DFT results

crystal & symmetry & method & formation energy [eV/atom] & measured \\
\hline
RbMgScF6 & F-43m & r²SCAN & -3.87 & - \\
PtGeP & Pbca & r2SCAN+rVV10 & -0.51 & - \\
Cs2SnCl4 & Fmm2 & r2SCAN+rVV10 & -1.87 & - \\
CuZrTe2 & Pm & r2SCAN+rVV10 & -0.61 & - \\
Gd2Be2O5 & C2/c & r²SCAN & -3.34 & - \\
AcPd2P2 & I4/mmm & r²SCAN & -1.03 & - \\
hexagonal La2O2S & - & r²SCAN & -3.46 & formation enthalpy = -1724 kJ/mol (powder, average of compiled experimental values) \\
Ag3AsS4 & Pmn2_1 & r²SCAN & -0.15 & - \\
Ag4BrCl3 & Pm-3m & r2SCAN+rVV10 & -0.61 & - \\
Cs2AgBiBr6 double perovskite & - & r2SCAN+rVV10 & -1.30 & - \\
C11b Zr2Cu & - & r²SCAN & -0.13 & formation enthalpy = -32.85 kJ/mol (high-temperature calorimetry) \\
Lu2PtH2 & P-3m1 & r²SCAN & -0.81 & - \\